| compound | symmetry | method | volume [Å³/atom] | experimental value |
|---|---|---|---|---|
| Lu2Mg2Ru | I4/mmm, #139 | r2SCAN meta-GGA | 22.5 | - |
| stibiotantalite (TaSbO4) | - | r2SCAN meta-GGA | 13.6 | TaSbO4 (Pnna): volume 13.37 Å³/atom (diffraction) |
| strontium squarate | C2/c, #15 | r2SCAN meta-GGA | 13.7 | - |
| Th3In | P4122, #91 | r2SCAN meta-GGA | 30.4 | - |
| Li2MnBr4 | Cmmm, #65 | r2SCAN+U | 23.9 | - |
| NaLi2Al3F12 | C2/c | r2SCAN+rVV10 | 13.5 | - |
| BaMn2Sb2 | P-3m1, #164 | r2SCAN meta-GGA | 30.4 | - |
| indium monosulfide | C2/m, #12 | optB86b-vdW | 23.4 | InS (Pnnm): volume 23.29 Å³/atom (diffraction) |